Simulation summary

hybrid DFT (HSE06) run on CuMo7N8 (P3m1), closely spaced dopants (remark: doubtful: it includes the strain energy of another functional's geometry) finished: pair binding energy (negative = bound) = -0.505 eV
DFT (r2SCAN) run on wurtzite-stannite Cu2ZnGeS4 (Pmn21), Ga_Ge, 1-in-4 replacement finished: a-axis length = 7.397 Å, unit-cell parameter b = 6.491 Å, lattice parameter c = 6.178 Å, mean dopant-site bond length (CN = 4) = 2.280 Å, lattice volume change on a per-atom basis = 0.073 %
BEEF-vdW run on Zn4SSe3 (Cm) (remark: doubtful: it includes the strain energy of another functional's geometry) finished: formation energy = -0.75 eV atom⁻¹
DFT-LDA run on Cd2Zn2S3Te (Pm), Zn_Cd^{0} (next to 3 S and 1 Te), relative to the pure elements, supercell of 32 atoms (remark: doubtful: it includes the strain energy of another functional's geometry) finished: ΔEf = -0.06 eV
DFT (r2SCAN) run on La8CuSn2 (P-1) finished: density of states within about 0.4 eV of the Fermi energy = 1.059 states/eV per atom, modulus of rigidity (Hill average) = 13.30 GPa, Young's modulus (Voigt–Reuss–Hill average) = 35.36 GPa, νH = 0.330, longitudinal acoustic velocity (polycrystalline average) = 2.816 km s⁻¹, S-wave velocity of the polycrystalline material = 1.419 km s⁻¹
hybrid DFT (HSE06) run on BaRhPt2Ga4 (R-3m) finished: density of states within about 0.4 eV of the Fermi energy = 0.343 states/eV per atom
r2SCAN+SOC run on B19 TiPd (Pmma), Co_Pd, Co doping level: 12.5% finished: density of states within about 0.4 eV of the Fermi energy = 1.031 states/eV per atom
DFT (r2SCAN) run on KO2Cl (Cmcm), Se_Cl, 1-in-8 replacement finished: substitutional energy = -1.77 eV
optB88-vdW run on scheelite-type LuVO4 (I41/a) finished: theoretical largest spacing between adjacent energy levels near the Fermi level = 2.468 eV, theoretical HOMO-LUMO gap = 2.468 eV [experiment: LuVO4 (I41/amd): band gap = 3.79 eV (normal-incidence reflectance maximum)]
DFT-LDA run on MgZr3 (Pmmn) finished: bulk modulus = 90 GPa
DFT (r2SCAN) run on SrCaSn2Te4 (P2/m), Ga_Sn (site 1 of 2), 1-in-8 replacement finished: a-axis length = 7.894 Å, unit-cell parameter b = 4.546 Å, lattice parameter c = 7.996 Å, mean dopant-site bond length (CN = 6) = 3.265 Å, lattice volume change on a per-atom basis = -0.919 %
DFT-LDA run on kagome-staircase Ni3V2O8, Zr_V, 1-in-4 replacement finished: total magnetic moment per cell = 11 μB, highest spin moment of any atom = 1.438 μB
MS-B86bl run on Pt2Pd(1 1 0) surface (I4/mmm), film thickness 5.9 Å (remark: doubtful: it includes the strain energy of another functional's geometry) finished: surface formation energy = 1.98 J m-2
DFT-LDA run on ordered HgS0.25Se0.75 (Pmm2), V_Hg^{0} (next to 1 S and 3 Se), relative to the pure elements, supercell of 32 atoms (remark: doubtful: it includes the strain energy of another functional's geometry) finished: ΔEf = 3.05 eV
TM run on Ca2NH (R-3m), neutral Ca vacancy, 28-atom cell finished: total magnetic moment per cell = 2 μB, highest spin moment of any atom = 0.378 μB
r2SCAN+SOC run on Sn3Ge8Si3 (P1), Pb_Si (next to 4 Ge), 1-in-6 replacement (remark: doubtful: it includes the strain energy of another functional's geometry) finished: substitutional energy = 0.48 eV
PET-OMat-S (machine-learned potential) run on SrY2Te4 (Cmcm) finished: modulus of rigidity (Hill average) = 16.82 GPa, Young's modulus (Voigt–Reuss–Hill average) = 44.02 GPa, νH = 0.309, longitudinal acoustic velocity (polycrystalline average) = 3.397 km s⁻¹, S-wave velocity of the polycrystalline material = 1.787 km s⁻¹, θD from the mean sound velocity = 182.0 K
DFT (PBEsol) run on InAlPSb (P21/m), V_Al^{0}, relative to the pure elements, supercell of 32 atoms finished: ΔEf = 1.81 eV
DFT (r2SCAN) run on IrPtSi (P4/nmm) finished: density of states within about 0.4 eV of the Fermi energy = 0.443 states/eV per atom
hybrid DFT (HSE06) run on TiNi2Cu (P4/mmm), (110) surface, 6.4 Å film finished: theoretical band gap Eg = 0.00 eV
vdW-DF-cx run on Ca3InGa(0 0 1) surface (Cmcm), film thickness 10.5 Å (remark: doubtful: it includes the strain energy of another functional's geometry) finished: surface formation energy = 0.81 J m-2
r2SCANh run on ordered Ga0.75Al0.25P (I212121), Ga_Al^{0}, 32 atoms per supercell finished: theoretical largest spacing between adjacent energy levels near the Fermi level = 2.360 eV, theoretical HOMO-LUMO gap = 2.360 eV
WC run on Mg6RhAg2(0001) surface (P-3m1), film thickness 8.7 Å (remark: doubtful: it includes the strain energy of another functional's geometry) finished: surface formation energy = 0.94 J m-2
DFT (r2SCAN) run on Mn4FeRh7Si4 (P-43m) (remark: doubtful: it includes the strain energy of another functional's geometry) finished: enthalpy of mixing ΔH_mix from the Fm-3m end members MnFe2Si and MnRh2Si = -25.07 meV per atom